1. NaBO2 (Cmc21), -1.5% uniaxial strain along [010]: DFT-r2SCAN V/N 12.9 Å³ per atom; vs measured: unstrained NaBO2 (R-3c): volume = 11.08 Å³/atom (diffraction)
2. Ti4GeC2Sb (P-6m2): DFT-r2SCAN electron-phonon resistivity at 300 K 24.0 μΩ-cm
3. Lu2S (P4/nmm): DFT-r2SCAN volumetric mass density 9.177 g/cc, average nearest-neighbor distance 2.668 Å, a 3.811 Å, c lattice constant 9.518 Å, mean distance between the Lu site and its first-shell neighbors 2.698 Å
4. RaTe2 (C2/c): DFT-r2SCAN effective mass of electrons 0.16 m0
5. NiRu2W (P4/mmm), +1% uniaxial strain along [001]: optB86b-vdW V/N 13.3 Å³ per atom
6. AgZnTi4Zr6 (I4/mmm): PET-MAD-S 1.6 (machine-learned potential) lowest ω_opt(Γ) (< 0 if imaginary) 78.00 1/cm
7. FeB2 (R-3m): HSE12s+SOC calculated band gap E_g 0.00 eV
8. Mo2WNbSi8 (Pmmm): DFT-HSE06 ΔH_f -0.49 eV atom⁻¹
9. ZrSiO4 (I41/amd), +3% biaxial strain in the (110) plane: LC-ωPBE calculated band gap E_g 11.99 eV; vs measured: unstrained ZrSiO4 (I41/amd): band gap = 7.1 eV (estimate from synchrotron-excited luminescence spectra)
10. SnLiCsBr2Cl4 (C2): DFT-PBEsol ΔH_f -1.42 eV atom⁻¹
11. Sc3In2AlN6 (P-3m1): DFT-HSE06 calculated band gap E_g 2.70 eV
12. Pb2CGe (I-42d): DFT-r2SCAN V/N 24.6 Å³ per atom
13. Cd6Se3TeS2 (P31m): HISS V/N 28.2 Å³ per atom
14. KGaPH (P3m1): r²SCAN+D4 (remark: doubtful) hole eff. mass (directional harmonic avg.) 0.330 m0
15. LaMo2Si2C (P4/mmm), +1.6% uniaxial strain along [110]: DFT-HSE06 lowest ω_opt(Γ) (< 0 if imaginary) 121.8 1/cm
16. Cu5Os (Cmmm): r²SCAN+rVV10 V/N 11.8 Å³ per atom